Simulation summary

We ran PBE0@PBE on Li2Zn3Te4 [P-43m] (+1.6% biaxial strain in the (111) plane) and found that its calculated smallest valence-to-conduction band gap at the same k-point is 2.789 eV.
When In2Si2O7 [C2/m] (-1.5% biaxial strain in the (100) plane) is calculated with HSE06@PBE, the calculated smallest valence-to-conduction band gap at the same k-point is 5.041 eV.
We ran PBE on vacancy-ordered double perovskite rubidium hafnium chloride [Fm$\bar{3}$m, cubic] and found that its calculated smallest valence-to-conduction band gap at the same k-point is 4.042 eV.
We ran HSE06@PBE on Ga$_3$P$_2$As [P3m1, trigonal] and found that its calculated smallest valence-to-conduction band gap at the same k-point is 2.108 eV.
We ran HSE06@PBE on Al$_6$PAs$_5$ [Pm, monoclinic] and found that its calculated smallest valence-to-conduction band gap at the same k-point is 2.085 eV.
We ran PW91 on beta-Ge3N4 [P63/m] and found that its calculated smallest valence-to-conduction band gap at the same k-point is 1.623 eV.
When a sheet of In2SeS (+1.2% biaxial strain in its plane) is calculated with HSE06@PBE, the calculated smallest valence-to-conduction band gap at the same k-point is 2.406 eV.
We ran HSE06 on Na$_6$CdBr$_8$ [Fm$\bar{3}$m, cubic] and found that its calculated smallest valence-to-conduction band gap at the same k-point is 4.676 eV.
We ran HSE06 on a sheet of HfSnS2Se2 and found that its calculated smallest valence-to-conduction band gap at the same k-point is 0.895 eV.
We ran PBEsol on perovskite cesium calcium fluoride and found that its calculated smallest valence-to-conduction band gap at the same k-point is 7.089 eV.
When ScGaAl$_2$O$_6$ [R3, rhombohedral] ((0001) in-plane biaxial strain of +3%) is calculated with HSEsol, the calculated smallest valence-to-conduction band gap at the same k-point is 5.175 eV.
We ran GW (G₀W₀@PBE) on Sr$_2$HfSnO$_6$ [Fm$\bar{3}$m, cubic] and found that its calculated smallest valence-to-conduction band gap at the same k-point is 5.668 eV.
When Ba3AsSb [Pm-3m] is calculated with PBEsol (remark: doubtful: the gap is so narrow that the bands may be crossed or inverted), the calculated smallest valence-to-conduction band gap at the same k-point is 0.108 eV.
We ran HSE06@PBE on a two-dimensional structure of LaYGeI$_2$ (ε$_{biax}$ = +1.5% in plane) and found that its calculated smallest valence-to-conduction band gap at the same k-point is 1.107 eV.
When SiO2 [Ima2] is calculated with HSE06@PBE, the calculated smallest valence-to-conduction band gap at the same k-point is 7.646 eV. In the lab, SiO2 (P42/mnm) shows an optical gap of 8.75 eV (single crystal, 290 K, optical absorption threshold).
We ran HSE06@PBE on potassium trifluorozincate (KZnF$_3$) [Pm$\bar{3}$m, cubic] (lattice parameters set to KCdF$_3$ values) and found that its calculated smallest valence-to-conduction band gap at the same k-point is 6.076 eV.
When ordered InOCl$_{0.5}$Br$_{0.5}$ [Pmm2, orthorhombic] (+0.75% [100]/[001] shear strain) is calculated with PBE0@PBE, the calculated smallest valence-to-conduction band gap at the same k-point is 3.999 eV.
We ran PBE0 on ordered Sc$_{0.625}$Al$_{0.375}$N [P3m1, trigonal] and found that its calculated smallest valence-to-conduction band gap at the same k-point is 3.883 eV.
When ordered KTa$_{0.5}$Nb$_{0.5}$O$_3$ [Fm$\bar{3}$m, cubic] is calculated with HSE06@PBE, the calculated smallest valence-to-conduction band gap at the same k-point is 3.601 eV.
When GaAlO3 [Cm] (+3% biaxial strain in the (100) plane, other dimensions held) is calculated with PBE0@PBE, the calculated smallest valence-to-conduction band gap at the same k-point is 5.371 eV. In experiments on GaAlO3 (alloy, R-3c), the band gap is 6.45 eV (film, XPS energy-loss onset).
When KLaSn$_2$O$_6$ [P4/mmm, tetragonal] (initialized in the P4/mmm phase) is calculated with PBEsol+D3, the calculated smallest valence-to-conduction band gap at the same k-point is 1.519 eV.
When cadmium thioaluminate (CdAl$_2$S$_4$) [Fd$\bar{3}$m, cubic] (lattice parameters set to CdAl$_2$Se$_4$ values) is calculated with PBEsol+D3(BJ), the calculated smallest valence-to-conduction band gap at the same k-point is 1.324 eV. In the lab, unstrained CdAl2S4 (tetragonal, I-4) shows a band gap of 4.2 eV (approximate).
When zinc-blende GaSb [F-43m] is calculated with HSE06, the calculated smallest valence-to-conduction band gap at the same k-point is 0.286 eV. Measurements on it find a band gap of 0.7 eV (ZnS type, 298 K).
We ran HSE06 on ordered W$_{0.5}$Mo$_{0.5}$S$_{1.5}$Se$_{0.5}$ [P3m1, trigonal] and found that its calculated smallest valence-to-conduction band gap at the same k-point is 1.324 eV.